Q: What does r²SCAN give for Rb4MnSe3 (No. 194)?
A: The largest local moment is 4.16 Bohr magnetons, the net magnetization is 0.00 T and the ferromagnetic stabilization energy relative to the lowest competing magnetic order is -1 meV per magnetic atom.

Q: What does r²SCAN give for ScMnCo2 (No. 123)?
A: The mean atomic volume is 13 Å3/atom.

Task: estimate the GGA-PBE result for diberyllium boride (Be2B) (No. 189).
Answer: mean atomic volume 7 Å3/atom
In the lab, Be2B (Fm-3m) shows a volume of 8.49 Å³/atom (diffraction).

Task: estimate the r²SCAN result for MnPt(CN)2 (No. 119).
Answer: mean atomic volume 13 Å3/atom

Task: estimate the r²SCAN result for MgAg3Al2 (No. 71).
Answer: bulk modulus 95 GPa

Task: estimate the r²SCAN+rVV10 result for B6Se (No. 166).
Answer: formation energy per atom -0.1 eV atom⁻¹

Q: What does HSE give for Te7SCl2 (No. 1)?
A: The theoretical band gap is 1.4 eV.

Q: What does PBEsol, Reuss's bound at 300 K give for NaAlS2 (R-3m)?
A: The BR (300 K, PBEsol) is 57.8 GPa.

Task: estimate the r²SCAN result for GdRu3Si2 (P6/mmm).
Answer: formation energy per atom -0.7 eV atom⁻¹

Task: estimate the r²SCAN result for RbTeF5 (No. 63).
Answer: ρ_calc 3.74 g/cm³, decomposition energy ΔEd (compound minus competing phases) -71 meV/atom and atomization energy per atom 3.63 eV atom⁻¹

Task: estimate the r²SCAN result for Ho4OsCu3 (No. 8).
Answer: ρ_calc 10.34 g/cm³ and density of states at the Fermi energy 0.649 per eV per atom

Task: estimate the r²SCANh result for CuFeO(PO4) (No. 62).
Answer: mean atomic volume 11 Å3/atom
In experiments on CuFeO(PO4) (Pnma), the volume is 10.77 Å³/atom (diffraction).

Task: estimate the r²SCAN result for Zr3Ru3SiAs2 (No. 189).
Answer: mean atomic volume 16 Å3/atom

Q: What does GGA-PBE give for alpha-caesium tin bromide?
A: The ρ_calc is 3.98 g/cm³, the decomposition energy ΔEd (compound minus competing phases) is -17 meV/atom and the atomization energy per atom is 2.85 eV atom⁻¹.

Q: What does r²SCAN+rVV10 give for Mg2(BH4)F3 (No. 148)?
A: The magnetic moment per atom is 0.0 Bohr magnetons per atom.

Q: What does r²SCAN+rVV10 give for Ho4ScO5Br5 (No. 130)?
A: The mean atomic volume is 21 Å3/atom.